Simulation summary

Calculations on WSiO4 [F-43m] with HSE06 yield a calculated band-gap energy of 0.00 eV.
Calculations on Pb3ZrHf2O9 [Pm] with HSE06 yield a calculated Eg^dir of 3.944 eV.
With PBEsol, we obtain for RbKRhF6 [F-43m] a V/N of 16.5 Å3/atom.
Calculations on YSc2In2N5 [R-3m] (+1% biaxial strain in the (11-20) plane) with PBEsol yield a harmonic average of the effective mass of holes over crystal directions of 0.418 m₀, an elastic strain energy of 2.779 meV/atom and an average of the two in-plane principal stresses (tension taken as positive) of 3.824 GPa.
With PBEsol, we obtain for Mg2Cd2TeSe3 [R3m] a bulk elastic modulus of 46 GPa.
With PBEsol, we obtain for Hf3TiO8 [Immm] (uniaxial [100] strain of -1.5%) a d_max from Ti to its first coordination shell of 2.015 Å and a mean transverse strain ε_trans of 0.488 %.
With vdW-DF-cx, we obtain for KHgCl3 [Pm-3m] (in the KCdCl3 lattice) a calculated band-gap energy of 0.00 eV.
With PBE+D3(BJ), we obtain for SnHgSe2 [P-6m2] a calculated band-gap energy of 0.00 eV.
Calculations on NbW3CN3 [P3m1] (on the lattice of VW3CN3) with LDA yield a mean density of states in a window of roughly ±0.2 eV centred on EF of 0.359 states/eV per atom.
Calculations on Y2ScAlN4 [R3m] (strained +1.5% in shear between [1-100] and [11-20]) with PBEsol yield an elastic strain energy of 0.887 meV/atom and a stress in shear of 1.577 GPa.
With MACE-MPA-0 (machine-learned potential), we obtain for TiSi2O6 [C222] (at p = 6 GPa) a V/N of 15.1 Å3/atom.
Calculations on KRbCo2O3 [R-3m] with PBEsol (remark: not the ground state) yield a ρ of 2.992 g/cm^3, an average nearest-neighbor distance ⟨dNN⟩ of 2.092 Å, an a of 5.915 Å, a c-axis lattice parameter of 15.96 Å and a mean distance d_avg of the 3 nearest atoms from the Co site of 1.740 Å.
With PBE, we obtain for TiFeSb [F-43m] (remark: doubtful) a ΘD (elastic) of 361.3 K.
Calculations on SnGe [P3m1] (biaxially strained by -2% in the (0001) plane) with r2SCAN yield an a of 4.230 Å, a c-axis lattice parameter of 14.43 Å, a ρ of 5.684 g/cm^3, an average nearest-neighbor distance ⟨dNN⟩ of 2.581 Å, a shortest bond length from Ge to its first coordination sphere of 2.483 Å and a d_max from Ge to its first coordination shell of 2.652 Å.
When unstrained PdCu3 (Pm-3m) is measured, the volume is 12.56 Å³/atom (diffraction). With PBEsol, we obtain for L12 PdCu3 [Pm-3m] (biaxially strained by +1% in the (001) plane) a V/N of 12.3 Å3/atom.
Calculations on Mg2Cd3Te5 [R3m] (uniaxial [0001] strain of -1%) with r2SCAN yield a V/N of 34.5 Å3/atom.
Calculations on MgZn3Cd2O6 [Cm] with PBE yield a V/N of 13.8 Å3/atom.
Calculations on hcp Co [P63/mmc] (-4.5% biaxial strain in the (0001) plane, other dimensions held) with MEAM (force field) yield a lowest Γ-point phonon frequency excluding acoustic modes (imaginary reported as negative) of 160.9 cm⁻¹.
With PBE, we obtain for a free-standing 2D crystal of Ti4S4Te3Se (ε_biax = +4.8% in plane) a calculated band-gap energy of 0.00 eV.
With RPBE, we obtain for Mg2TiSiO6 [R3] (uniaxial [1-100] strain of -3%) a harmonic average of the effective mass of holes over crystal directions of 1.647 m₀, an elastic strain energy of 7.825 meV/atom and a uniaxial stress (tension positive) of -8.326 GPa.
With PBEsol, we obtain for BaSrZr2O6 [Pmm2] (remark: doubtful: the cell's symmetry or starting geometry may have kept it from a lower structure) an a of 4.150 Å, a b-axis length of 8.294 Å, a c-axis lattice parameter of 4.163 Å, a ρ of 5.833 g/cm^3 and an average nearest-neighbor distance ⟨dNN⟩ of 2.211 Å.
With PET-OMAD-S (machine-learned potential), we obtain for Ni2GeSi [P2_1/m] (at p = 7.5 GPa) a V/N of 11.9 Å3/atom.
Calculations on Y2TiAlO6 [P4/mmm] with optB88-vdW yield a calculated band-gap energy of 0.00 eV.
Calculations on SnCdSTe [R3m] with LDA (remark: doubtful) yield a mean density of states in a window of roughly ±0.2 eV centred on EF of 0.122 states/eV per atom.
With PBE, we obtain for EuPbS2 [R-3m] (-4.5% biaxial (0001) strain at constant perpendicular cell length) a largest atomic spin magnetic moment of 6.564 μ_B, an elastic strain energy of 44.53 meV/atom and an average of the two in-plane principal stresses (tension taken as positive) of -6.308 GPa.
Calculations on Ca2PdHgO4 [P4/mmm] with LDA (remark: doubtful) yield a mean density of states in a window of roughly ±0.2 eV centred on EF of 0.179 states/eV per atom.
With PET-OMat-S (machine-learned potential), we obtain for HfZr2TiO8 [C222] (uniaxial [001] strain of -0.8%) a lowest Γ-point phonon frequency excluding acoustic modes (imaginary reported as negative) of 97.49 cm⁻¹.
With BLYP, we obtain for cubic K2SiF6 [Fm-3m] an average electron effective mass of 0.55 m₀.
Calculations on Ga3AlAs3P [Amm2] with r2SCAN yield a ρ of 4.613 g/cm^3, an average nearest-neighbor distance ⟨dNN⟩ of 2.411 Å, an a of 3.973 Å, a b-axis length of 7.942 Å, a c-axis lattice parameter of 11.22 Å and a mean distance d_avg of the 4 nearest atoms from the P site of 2.396 Å.
Calculations on B2NP [P-6m2] (at p = 3 GPa) with LDA yield a V/N of 11.8 Å3/atom.
Calculations on InNb2AsS4 [P-3m1] with WC (remark: doubtful) yield a mean density of states in a window of roughly ±0.2 eV centred on EF of 0.378 states/eV per atom.
Measurements on unstrained MgGa2O4 (spinel, Fd-3m) find a density of 5.298 g/cm³ (X-ray density). With PBEsol, we obtain for inverse spinel MgGa2O4 [Imma] (+2.25% uniaxial strain along [001]) an a of 5.780 Å, a b-axis length of 5.874 Å, a c-axis lattice parameter of 8.443 Å, a ρ of 5.277 g/cm^3, an average nearest-neighbor distance ⟨dNN⟩ of 1.918 Å and a shortest bond length from Mg to its first coordination sphere of 2.033 Å.